DFT results

Task: estimate the r²SCAN on r²SCAN+rVV10 geometries result for an O atom (bonded to C and Hf; accepting an H bond from N; one of 4 alike) of intact adsorbed Hf(OMe)4 on (0001) surface of β-Si3N4 with NH2 and NH coverages of 6.0 and 6.0 nm⁻² (coverage = 0.67/nm2).
Answer: O Bader charge (ground state) -1.24 e, final-state Bader charge of O, including the core-hole charge -0.71 e, Bader electron gain ΔN of the adsorbate in response to core ionization (overestimates the transferred charge) 0.09 and range of initial-state O 1s core-level shifts among like atoms (max − min) 0.33 eV

Q: What does transition-state theory on optB88-vdW//r²SCAN+rVV10 (no better than guessing on published processes) give for the initial uptake of bis(ethylcyclopentadienyl)ruthenium after the inhibitor hexafluoroacetylacetone (enol) (100 Pa; a full layer wherever it stays) on Cu(111) (bare) versus SiOCH, represented by methylated amorphous SiO2 with 2.8 Si–CH3 and 1.4 OH per nm² (P_prec = 10 Pa) (remark: r2SCAN+rVV10 missed its lab check on sticking probabilities; first steps on ideal surfaces, not a film's selectivity; one patch of a glass that a learned potential made; the limits are for a further step that takes 1 s or no time; the slab may have a lower form; this approach missed its lab check on selectivity; uptake on Cu(111) may be too high; uptake on SiOCH may be too high)?
A: The lower bound on the base-10 logarithm of the uptake rate on Cu(111) relative to SiOCH at 150 °C is 0.8, the lower bound on the base-10 logarithm of the uptake rate on Cu(111) relative to SiOCH at 250 °C is 9.8, the lower bound on the base-10 logarithm of the uptake rate on Cu(111) relative to SiOCH at 350 °C is 7.6, the upper limit of log10 of the uptake rate on Cu(111) over that on SiOCH at 150 °C is 4.5, the upper limit of log10 of the uptake rate on Cu(111) over that on SiOCH at 250 °C is 13.2 and the upper limit of log10 of the uptake rate on Cu(111) over that on SiOCH at 350 °C is 10.4.

Task: estimate the CCSD(T)//ωB97X-D3(BJ) result for the gas-phase dissociative electron attachment e⁻ + GaMe(OH)2 → GaMe(OH)⁻ + OH (remark: not checked against measurements).
Answer: thermochemical threshold at 0 K 3.18 eV

Task: estimate the RPBE//rev-vdW-DF2 result for cyclo[CH(O)CH2CH2CHCHCH2CH2CH]* + * → cyclo[C(O)CH2CH2CHCHCH2CH2CH]* + H* over Cu(111) (remark: not checked against measurements).
Answer: ΔE of reaction with adsorbates at infinite separation 0.03 eV

Q: What does DD-PBE0 on HSE06 geometries give for an Al–H defect pair (Al_{Si}–H_{i}) in low quartz (silica) (charge -1, spin 1/2, about C1 symmetry, nucleus: H with 6 O at 2.24 to 2.48 Å, 1 Al at 2.44 Å and 1 Si at 2.53 Å, part of the defect and with the most spin) (remark: this charge is never the stable one)?
A: The A_iso(¹H) is 1444 MHz, the ¹H anisotropic hyperfine constant b (A∥ = a + 2b) is 2.21 MHz and the site spin magnetisation (Voronoi-cell integration) is 0.840 electrons.

Q: What does LAK give for Na2HgPb [Cmcm, #63] (crystal structure from r²SCAN, lattice constants ordered c < b < a)?
A: The areal ballistic conductance for transport normal to the (111) plane is 0.0899 ×10¹⁵ S/m².

Task: estimate the r²SCAN on HSE06 geometries result for Cu replacing Ti in anatase (titanium dioxide) (charge 0, spin 3/2, about C2v symmetry, nucleus: Cu with 6 O at 1.96 to 2.02 Å, part of the defect and with the most spin) (remark: transition-metal guests' couplings missed their lab check; a lower, rearranged state exists; much of the isotropic part may be the PAW potential's error; the orbital term is left out, and may be large).
Answer: Fermi contact contribution to the ⁶³Cu hyperfine coupling -169 MHz

Task: estimate the rev-vdW-DF2 result for solid Ga(CH5N)H3 (CH5N has SMILES CN) (molecular crystal, space group C2/c, 4 formula units per primitive cell) (remark: this method missed its lab check on differences between like compounds).
Answer: ΔZPVE (solid → vapor) -4.6 kJ mol⁻¹

Task: estimate the PBEsol result for Cu2HfIn [Fm-3m, #225].
Answer: unit-cell parameter a 6.315 angstrom
Experiment gives it a = 6.351 Å (single crystal, single-crystal X-ray diffraction).

Task: estimate the HSE06 on r²SCAN+rVV10 geometries result for Er:ZrO2 in the antipolar Pbca phase, 12.5 cation% Er, with compensating V_O on 3.12% of O sites (unstressed, disorder represented by a single Zr28Er4O62 quasirandom cell) (remark: not checked against measurements; 4f levels left out).
Answer: calculated bandgap (counting any defect levels) 5.3 eV

Q: What does PBEsol give for Ti_5 supported on bare W2N(001) with the tetragonal β-Mo2N structure (most stable isomer lying flat on the surface) (remark: the surface is metastable, as it has a lower form)?
A: The shortest Ti-Ti distance in the cluster is 2.68 angstrom, the nearest-neighbour distance to surface N is 1.92 angstrom, the net Bader charge of the cluster is 3.56 e, the Hirshfeld-partitioned net spin moment on the supported cluster is 0.0 μ_B and the cluster adhesion energy referenced to the unrelaxed gas-phase cluster in its supported shape (positive means bound) is 20.17 eV.

Q: What does PBE0-D3(BJ)/SMD//B3LYP-D4 with no outer waters give for the binding of C2H7NO to [Ru(C2H7NO)(H2O)4]³⁺ in water to give [Ru(C2H7NO)2(H2O)2]³⁺ and 2 H2O (ligand, in any protonation state: ethanolamine) (remark: the same calculation in ωB97M-V/SMD missed its lab check; the method's mean absolute error on like measurements is 8.8 log units)?
A: The log10 of the complex formation constant at 25 °C is 14.7.

Task: estimate the LDA result for a (110)-oriented SrTiO3/CaHfO3 perovskite superlattice (1 and 1 cation planes in turn, stress-free, space group Ccc2, pseudocubic axes a ≤ b, single domain at 0 K and fixed strain) (remark: the same calculation in r2SCAN+rVV10 missed its lab check; the cell is polar, so this may be a frozen ferroelectric's response; omits the quantum motion that keeps real SrTiO3 non-polar).
Answer: smallest principal value of the zero-frequency dielectric tensor 22.2, intermediate principal value of the static permittivity tensor 38.5 and highest principal value of the static permittivity tensor 44.4

Q: What does PBEsol ΔSCF on HSE06 geometries give for a Ga atom (bonded to 5 O at 1.83 to 2.11 Å; 2.2 Å from the defect's centre; 2.5 Å into the amorphous InGa3Zn2O8 from the interface) at an O vacancy (charge +2; 2.5 Å into the amorphous InGa3Zn2O8 from the interface) in a stack of amorphous HfO2 on amorphous InGa3Zn2O8 (remark: atoms' shifts narrowly missed their lab check; one small model of the interface; includes a wider rearrangement of the stack)?
A: The ΔE_B(Ga 2p) referenced to the average line position inside the a-InGa3Zn2O8 layer without the defect is 0.15 eV, the initial-state component of the Ga 2p binding-energy shift, referenced to the average peak position inside the pristine a-InGa3Zn2O8 is 0.17 eV and the Ga 2p final-state shift, referenced to the mean peak position in the interior of the pristine amorphous InGa3Zn2O8 is -0.02 eV.

Q: What does rev-vdW-DF2 give for an ordered monolayer of the thiol C11H24S (R-SH → RS* + ½ H2, R = undecyl) on bare Ag(111) (4.63 molecules per nm², 1 per cell) (remark: not checked against measurements; without the metal adatoms that real thiolates bind)?
A: The energy of reaction per attached molecule starting from the unfunctionalised substrate and the gas (negative if downhill) is -1.56 eV and the grafting energy per unit area from the vapour onto the ungrafted surface (negative = favourable) is -7.2 eV/nm².

Q: What does r²SCAN+rVV10 with HSE06 band edges give for interstitial Ta in 2H-MoS2 [P63/mmc] (in the growth that favours it most, with chemical potentials relative to the elements of -0.97 eV for Ta) (remark: a lower state may be missing; not checked against measurements)?
A: The defect formation energy of the +3 charge state for E_F at the valence band edge is 2.67 eV, the defect formation energy of the +2 charge state for E_F at the valence band edge is 2.92 eV, the defect formation energy of the +1 charge state for E_F at the valence band edge is 3.88 eV and the formation energy (E_F = E_g/2) is 4.40 eV.

Task: estimate the binary-encounter-Bethe (BEB) theory on Hartree-Fock orbitals with an ωB97M-V threshold result for gaseous SbCl2(OMe) (name: dichloro(methoxo)antimony) (remark: not checked against measurements).
Answer: electron-impact total ionization cross section (TICS) at 100 eV 13.5 Å², electron-impact total ionization cross section (TICS) at 200 eV 10.6 Å², electron-impact total ionization cross section (TICS) at 500 eV 6.15 Å² and electron-impact total ionization cross section (TICS) at 1000 eV 3.71 Å²

Task: estimate the PBE0-D3(BJ) result for gaseous SeMeF.
Answer: dipole moment 2.47 D, highest occupied molecular orbital eigenvalue, ε_HOMO -6.56 eV, calculated HOMO-LUMO energy gap 4.91 eV, ZPE correction to the electronic energy 102.1 kJ mol⁻¹, molar entropy under standard conditions of pressure, 298 K 292 J/(mol K) and harmonic wavenumber of the strongest infrared band 666 1/cm

Task: estimate the ωB97M(2)//PBE0-D3(BJ) result for the gas-phase reaction CH2CHCHCO → CH2CHCH + CO (remark: not checked against measurements; a species has a lower, rearranged form).
Answer: heat of reaction, ΔH, at 298 K 275.0 kJ mol⁻¹

Task: estimate the ωB97M-V//ωB97X-D3(BJ) result for gaseous IrCp(PH3) (name: (cyclopentadienyl)(phosphine)iridium).
Answer: iridium 5d content of the orbital containing the added electron in the relaxed negative ion 57 %, carbon 2p content of the orbital containing the added electron in the relaxed negative ion 25 %, hydrogen 1s content of the orbital containing the added electron in the relaxed negative ion 8 %, phosphorus 3p content of the orbital containing the added electron in the relaxed negative ion 5 %, residual weight of the relaxed anion's extra-electron orbital after projecting out the occupied free-atom shells 5 % and rms radius of the anion orbital holding the extra electron after geometry relaxation 1.9 angstrom

Q: What does PBE0-D3(BJ) give for gaseous MoCl5(CO)?
A: The d_min(Mo-Cl), central atom to ligand is 2.203 angstrom, the largest Mo-Cl separation between central Mo and a ligand Cl is 2.300 angstrom, the coordination bond length Mo-C, central atom to ligand is 2.254 angstrom, the IAO atomic charge at the Mo centre is 1.17 e and the q(Mo) of the central atom from Bader analysis is 2.12 e.

Task: estimate the r²SCAN+rVV10 on rescaled rev-vdW-DF2 geometries result for Sn in place of one Ta atom 2.2 Å below the Ta(110) surface (remark: the same calculation in rev-vdW-DF2 missed its lab check on pure metals).
Answer: energy change on replacing one tantalum atom with tin (source: solid α-tin, sink: solid tantalum) 0.13 eV and ΔE_seg (this site minus the equivalent site at 4.6 Å depth) 0.55 eV

Task: estimate the harmonic transition-state theory on optB88-vdW//rev-vdW-DF2 result for H* + RuHF4* → H2* + RuF4* on Al-terminated RuAl(100) (remark: the same calculation in rev-vdW-DF2 missed its lab check on barriers).
Answer: log₁₀(k_1/s⁻¹), forward step, per site with θ = 1 for each adsorbed reactant, T = 200 °C -7.1, log₁₀(k_1/s⁻¹), forward step, per site with θ = 1 for each adsorbed reactant, T = 300 °C -3.6, log₁₀(k_1/s⁻¹), forward step, per site with θ = 1 for each adsorbed reactant, T = 400 °C -1.1 and log₁₀(k_−1/s⁻¹), reverse step, per site with θ = 1 for each reacting adsorbate, T = 300 °C -5.5

Task: estimate the r2SCAN result for an O atom (bonded to 2 In and 1 Zn; 2.91 Å from the defect) at an O vacancy holding two H (charge +2; as one H on metal and a hydroxyl; the missing O was bonded to 1 Ga and 3 Zn; nearest metals Zn at 1.8 Å, Zn at 1.9 Å, Zn at 2.7 Å, Ga at 3.1 Å and In at 3.4 Å) in InGaZnO4 in the amorphous state (remark: such values missed their lab check; a learned potential made the glass).
Answer: oxygen-17 quadrupolar coupling C_Q 5.82 MHz and electric-field-gradient (EFG) asymmetry η 0.32